Calculated properties

crystal  space group  system  functional  remark  result  experiment
Sn3Si4Ge7  Cm  -  GGA-PBEsol  -  volume per atom 24 A^3/atom  -
SnSb2Se2Te2  -  sheet, +3.2% uniaxial strain along a shortest lattice vector, other dimensions held  GGA-PBE  doubtful  WF 4.6 eV  -
CoCuSn2  P-6m2  -3% uniaxial strain along [11-20], other dimensions held  GGA-PBE  -  average DOS within approximately ±0.2 eV of the Fermi level 0.741 states/eV per atom; strain energy per atom 7.163 meV atom⁻¹; σ (uniaxial, tension positive) -4.159 GPa  -
cubic perovskite lead titanium oxide  -  -  r²SCAN  -  elastic stiffness constant C44 108.1 GPa; Poisson's ratio νH in the Hill approximation 0.273; isotropic aggregate VP 6.329 km s⁻¹; transverse elastic wave velocity in the polycrystal 3.538 km s⁻¹; Debye temperature (elastic) 509.0 K  C44 = 62 GPa (cubic paraelectric, 783 K); PbTiO3 (tetragonal perovskite, P4mm): Poisson's ratio = 0.2; PbTiO3 (P4mm): Debye temperature = 337 K (polycrystal, calorimetric, specific heat)
Sr5Zn4Al  P4/mmm  -  GGA-PBEsol  -  average DOS within approximately ±0.2 eV of the Fermi level 0.664 states/eV per atom; VRH shear modulus G 16.12 GPa; Hill Young's modulus EH 43.03 GPa; elastic stiffness constant C11 51.01 GPa; elastic stiffness constant C12 41.51 GPa; elastic stiffness constant C13 37.30 GPa  -
B4N3P  P-6m2  -  DFT-LDA  -  computed minimum vertical band gap 0.314 eV  -
CuAu-ordered Ga0.5In0.5Sb  -  at 1.5 GPa  MACE-MPA-0 (machine-learned potential)  -  lowest zone-centre optic mode frequency (negative when imaginary) 45.72 cm-1  -
Ta3ReS8  P-6m2  at 1.5 GPa  PBE+D3(BJ)  -  magnetic moment per atom 0.0 μ_B/atom  -
ordered Sn0.25Ge0.375Si0.375  Cm  -  PET-MAD-S 1.6 (machine-learned potential)  -  lowest zone-centre optic mode frequency (negative when imaginary) 55.36 cm-1  -
GePb4C5  R3m  -  SCAN  -  average DOS within approximately ±0.2 eV of the Fermi level 0.246 states/eV per atom  -
NbReB  Fmmm  -  WC  -  ΔHf -0.4 eV/atom  -
B2 cobalt monosilicide  -  -  RPBE  doubtful: it includes the strain energy of another functional's geometry  structural energy difference relative to the P213 form 198.6 meV atom⁻¹  -
cubic strontium titanium oxide  -  -  GGA-PBEsol  -  volume per atom 12 A^3/atom  volume = 11.85 Å³/atom (diffraction)
ordered Ge0.9Si0.1  I-4m2  +2.4% shear strain between [001] and [100]  PET-MAD-S 1.6 (machine-learned potential)  without LO-TO splitting  highest Γ-point phonon frequency 386 cm-1  -
LaAl2GaO6  R3  -  MACE-MPA-0 (machine-learned potential)  -  compression modulus 181 GPa  -
RuCoPtSi6  Imm2  -  GGA-PBE  -  volume per atom 15 A^3/atom  -
orthorhombic nickel monogermanide  Pnma  -0.8% uniaxial strain along [100]  PW91  -  average DOS within approximately ±0.2 eV of the Fermi level 0.277 states/eV per atom  -
CoNiSi4  C2/m  -  GGA-PBEsol  -  average DOS within approximately ±0.4 eV of the Fermi level 0.181 states/eV per atom  -
spinel nickel orthogermanate  -  spins ferromagnetic  DFT-LDA  -  highest spin moment of any atom 1.536 Bohr magnetons  Ni2GeO4 (cubic, Fd-3m): ordered moment = 2.2 μB (for Ni, 4.2 K)
Hf3MoSi4  Pm  -  MACE-MPA-0 (machine-learned potential)  -  lowest zone-centre optic mode frequency (negative when imaginary) 85.49 cm-1  -
TiYSc2O6  P4/mmm  -  GGA-PBEsol  -  volume per atom 12 A^3/atom  -
rhombohedral elemental antimony  -  -1.5% uniaxial strain along [1-100]  r²SCAN  -  strain energy per atom 1.513 meV atom⁻¹; σ (uniaxial, tension positive) -0.960 GPa  -
ordered Hf0.25Ti0.75O2  C2/m  +2% biaxial strain in the (100) plane, other dimensions held  PET-MAD-S 1.6 (machine-learned potential)  -  strain energy per atom 14.05 meV atom⁻¹; average in-plane stress (tensile positive) 9.954 GPa  -
Ru2CoNi  Fm-3m  at 6 GPa  GGA-PBEsol  -  volume per atom 12 A^3/atom  -